Simulation summary

AuZn in P4/nmm by r2SCAN+SOC → mean atomic volume 16.1 Å3/atom; vs experiment: AuZn (Pm-3m): volume = 15.48 Å³/atom (diffraction)
monoclinic CSi3 in Cm, monoclinic by HLE17 → mean density of states in a window of roughly ±0.4 eV centred on E_F 0.039 states/eV per atom
Sc2SbSe in P-6m2 by r2SCAN → mean atomic volume 23.4 Å3/atom
Y2O2Te in I4/mmm by PET-MAD-S 1.6 (machine-learned potential) → mean atomic volume 19.0 Å3/atom
trigonal NbMoSe3Te in P3m1, trigonal, (0001) in-plane biaxial strain of -3% by rVV10 → mean density of states in a window of roughly ±0.2 eV centred on E_F 0.626 states/eV per atom, strain energy per atom 22.60 meV/atom, mean in-plane normal stress in the tension-positive convention -5.378 GPa
SnS2 in R-3m, -0.8% biaxial strain in the (0001) plane by rev-vdW-DF2 → calculated E_gap 0.97 eV; vs experiment: unstrained SnS2 (P-3m1): band gap = 2.31 eV
Al5PAsSb3 in Imm2, at 2 GPa by DSH → calculated E_g (direct) 1.711 eV
In4NPAs2 in P3m1 by r2SCAN → mean atomic volume 24.4 Å3/atom
Sn3Si5GeC3 in Cm, +3% biaxial strain in the (001) plane, other dimensions held by PBEsol → strain energy per atom 24.12 meV/atom, mean in-plane normal stress in the tension-positive convention 6.636 GPa
rhombohedral Ni4Au in R-3m, rhombohedral by r2SCAN → mean atomic volume 12.3 Å3/atom
orthorhombic AlNb2C2 in Immm, orthorhombic, with the lattice vectors of ZrNb2C2 by HSE06 → calculated E_gap 0.00 eV
tetragonal LaNaOS in P4/nmm, tetragonal by r2SCAN → theoretical density 4.382 g/cm3, mean NN distance 2.555 Å, unit-cell parameter a 4.110 Å, c-axis length 9.420 Å, S-site bond length averaged over the 4 nearest neighbours 2.728 Å
cubic Co3InC in Pm-3m, cubic by HSE06 → calculated E_gap 0.00 eV
trigonal Zr2Cu4ZnAl in P-3m1, trigonal by LDA → mean density of states in a window of roughly ±0.2 eV centred on E_F 0.428 states/eV per atom
tetragonal KNaCdSe2 in I-4m2, tetragonal by PBEsol (remark: without LO-TO splitting) → maximum zone-center phonon frequency (no LO-TO splitting) 246 cm^-1
monoclinic Ga3Al2Bi3Sb2 in C2, monoclinic, (001) in-plane biaxial strain of +1.6% by PBEsol → strain energy per atom 3.730 meV/atom, mean in-plane normal stress in the tension-positive convention 1.237 GPa
tetragonal LuScV2O8 in I-4, tetragonal by PET-OMat-S (machine-learned potential) → softest optical mode frequency at q = 0 (negative if unstable) 131.6 cm^-1
rhombohedral ordered Ga0.5Al0.5O in R-3m, rhombohedral, -2.4% [1-100] uniaxial strain by PBEsol (remark: without LO-TO splitting) → maximum zone-center phonon frequency (no LO-TO splitting) 706 cm^-1
tetragonal CaNiPdSi2 in I-4m2, tetragonal by PBEsol → mean atomic volume 16.0 Å3/atom
monoclinic SrMg3SnN4 in Cm, monoclinic by PBEsol → electron effective mass m* 0.17 m_e
monoclinic NaLa2CsTe4 in P2/m, monoclinic by HSE06 → mean atomic volume 40.4 Å3/atom
tetragonal Mg2ScSn in P4/mmm, tetragonal by HSE06 (remark: without LO-TO splitting) → maximum zone-center phonon frequency (no LO-TO splitting) 272 cm^-1
orthorhombic In4AlPAs4 in Imm2, orthorhombic, +3% [100] uniaxial strain by SOGGA11 → strain energy per atom 4.233 meV/atom, uniaxial normal stress (compression negative) 1.696 GPa
hexagonal BaCdOSe in P63mc, hexagonal by LDA → reciprocal of the direction-averaged inverse hole effective mass 0.398 m_e, Voigt–Reuss–Hill shear modulus 22.65 GPa, Hill Young's modulus E_H 60.02 GPa, elastic tensor component C11 99.40 GPa, elastic tensor component C12 56.09 GPa
monoclinic Sb4Se4BrCl3 in Cm, monoclinic by HSE06+D3(BJ) (remark: doubtful: it includes the strain energy of another functional's geometry) → mixing energy relative to SbSeCl and SbSeBr in the P63mc structure 1.016 meV/atom
CaMn2As2 in P-3m1, +2% biaxial strain in the (0001) plane by PBEsol+DMFT (remark: not the ground state) → calculated E_gap 0.00 eV
tetragonal TiHfSb in I4/mmm, tetragonal by rev-vdW-DF2 → mean density of states in a window of roughly ±0.2 eV centred on E_F 1.000 states/eV per atom
CrPt in P4/mmm by r2SCAN-L (remark: not the ground state) → mean density of states in a window of roughly ±0.2 eV centred on E_F 1.054 states/eV per atom, Fermi-surface average of v_F 3.827 10⁵ m/s, spin polarization near the Fermi level 35.05 %, highest spin moment of any atom 1.149 Bohr magnetons; vs experiment: CrPt (CuAuI type, P4/mmm): ordered moment = 2.24 μB (for Cr, 300 K, atomically ordered)
rhombohedral SrBi2Al2O7 in R32, rhombohedral by r2SCAN (remark: doubtful) → reciprocal of the direction-averaged inverse hole effective mass 4.492 m_e
orthorhombic TiNb2C2 in Immm, orthorhombic by SOGGA → ΔH_f -0.69 eV atom⁻¹
PbSe in P4/nmm by r2SCAN+rVV10 → theoretical density 8.376 g/cm3, mean NN distance 2.968 Å, unit-cell parameter a 5.274 Å, c-axis length 4.079 Å, Se-site bond length averaged over the 4 nearest neighbours 2.968 Å; vs experiment: PbSe (rock salt, Fm-3m): density = 8.26 g/cm³
tetragonal HfScCu in P4/nmm, tetragonal by revTPSS → mean density of states in a window of roughly ±0.2 eV centred on E_F 1.252 states/eV per atom